| Crystal | Space group | Case | Theory | Remark | Result | expt. |
|---|---|---|---|---|---|---|
| MgCd4O5 | I-4 | -2.25% strain along the [001] axis, no transverse cell relaxation | TASK | - | computed band gap 1.53 eV | - |
| Na3H2F | P-3m1 | - | GW (G0W0 from r²SCAN) | - | computed band gap 6.76 eV | - |
| AgAlSSe | I2_12_12_1 | - | PBEsol | - | volume 22.3 Å³/atom | - |
| CoNiCu | P3m1 | - | r2SCAN | - | formation energy 0.06 eV/atom | - |
| CsKAgSb | P21/m | - | LDA | doubtful: it includes the strain energy of another functional's geometry | formation energy -0.39 eV/atom | - |
| ZnSnSSe | P2/m | - | r2SCAN | - | formation energy -0.45 eV/atom | - |
| BSiPN4 | R3 | +4.5% biaxial strain in the (10-10) plane | r2SCAN | - | volume 12.6 Å³/atom | - |
| marcasite-type nickel diantimonide | - | - | PBEsol | - | elastic Debye temperature 291.3 K | - |
| W4AlC | I422 | - | r2SCAN | - | computed band gap 0.00 eV | - |
| Rb2NaKH4 | Cmmm | - | rev-vdW-DF2 | - | formation energy -0.06 eV/atom | - |
| zinc oxide (ZnO) | I4/m | - | PBEsol | - | density 4.824 g/cm³; mean distance to the nearest neighbour 1.896 Å; lattice constant a 8.199 Å; lattice constant c 3.334 Å; mean distance from the Zn site to its 4 nearest neighbours 1.977 Å | ZnO (P63mc): density 5.61 g/cm³ (theoretical density) |
| Rb2SiGeH6 | Pm | - | HSE06 | - | computed band gap 3.02 eV | - |
| Hf4TaW3Si4 | I-42m | (001) biaxial strain, ε_∥ = -2.25%, ε_⊥ = 0 | PBEsol | - | energy relative to the unstrained cell 26.41 meV/atom; mean in-plane stress, positive in tension -11.98 GPa | - |
| Cs3PS3 | R3m | under uniaxial strain of -1.5% in the [1-100] direction | PBEsol | - | lowest optical phonon at the zone centre (negative if imaginary) 43.25 cm⁻¹; mean electronic relative permittivity 4.221; long-wavelength refractive index (mean over directions) 2.055 | - |
| Zn2Pb3Te5 | I-4m2 | - | r2SCAN | - | density 5.951 g/cm³; mean distance to the nearest neighbour 2.865 Å; lattice constant a 4.578 Å; lattice constant c 37.02 Å; mean distance from the Pb site to its 4 nearest neighbours 3.132 Å | - |
| Cd2SnS2Te | P3m1 | - | r²SCAN+SOC | - | volume 24.1 Å³/atom | - |
| PbHgS2 | P3m1 | - | HSE06 | - | computed band gap 1.27 eV | - |
| Ag2InAlSe4 | I-4 | - | revTPSS | doubtful: it includes the strain energy of another functional's geometry | formation energy -0.44 eV/atom | - |
| CaY3Pt4Mg2 | C2 | - | HSE06 | - | computed band gap 0.00 eV | - |
| monoclinic HfO2 | P21/c | +2% biaxial strain in the (010) plane | PBEsol | - | lowest optical phonon at the zone centre (negative if imaginary) 103.8 cm⁻¹; mean lattice thermal conductivity at 300 K 9.985 W/(m K); mean lattice thermal conductivity at 300 K with a single isotope of each element 10.02 W/(m K) | unstrained HfO2 (monoclinic, P21/c): thermal conductivity 1.14 W/(m K) |
| Si2CGe | Fmm2 | - | MACE-MPA-0 (machine-learned potential) | without LO-TO splitting | highest zone-center phonon 481 cm-1 | - |
| HfSeTe | P3m1 | - | rVV10 | - | density 7.456 g/cm³; mean distance to the nearest neighbour 2.776 Å; lattice constant a 3.900 Å; lattice constant c 6.511 Å; mean distance from the Hf site to its 6 nearest neighbours 2.813 Å | - |
| Cd2SnO4 | Pbam | - | evGW@r²SCAN | - | computed smallest direct gap 2.046 eV | - |
| NbRu4Al3 | Pmmm | - | SevenNet-0 (machine-learned potential) | - | formation energy -0.65 eV/atom | - |
| VCuSe2 | P63mc | - | PET-OMat-S (machine-learned potential) | - | shear modulus (Hill average) 43.57 GPa; Young's modulus (Hill average) 113.9 GPa; elastic constant C11 141.0 GPa; elastic constant C12 58.92 GPa; elastic constant C13 74.11 GPa; elastic constant C33 208.7 GPa | - |
| CaHgSe2 | R-3m | - | HSE06 | - | computed band gap 1.35 eV | - |
| RbKPb2S3 | Cm | - | LDA | doubtful | hole mass (harmonic mean over directions) 1.290 m_e | - |
| Y3Ru2Au | P4/mmm | +1.5% uniaxial strain along [100] | PET-OMAD-S (machine-learned potential) | - | lowest optical phonon at the zone centre (negative if imaginary) 56.90 cm⁻¹ | - |
| SrPtBi2 | Cmmm | - | PET-OMAD-S (machine-learned potential) | - | lowest optical phonon at the zone centre (negative if imaginary) 49.59 cm⁻¹ | - |
| scheelite-type lutetium arsenate | - | - | HSE06 | - | volume 11.3 Å³/atom | LuAsO4 (I41/amd): volume 12.53 Å³/atom (diffraction) |
| silver indium telluride (AgInTe2) | I-42d | +2.25% strain along the [110] axis, no transverse cell relaxation | PBEsol | without LO-TO splitting | highest zone-center phonon 158 cm-1 | unstrained AgInTe2 (I-42d): highest zone-centre phonon 168 cm⁻¹ (far-infrared reflectivity) |
| In2GaAlSe4 | C2 | - | PBEsol | - | hole mass (harmonic mean over directions) 0.504 m_e; shear modulus (Hill average) 7.03 GPa; Young's modulus (Hill average) 19.29 GPa; Poisson's ratio (Hill average) 0.372; longitudinal speed of sound in a polycrystal 2.635 km/s | - |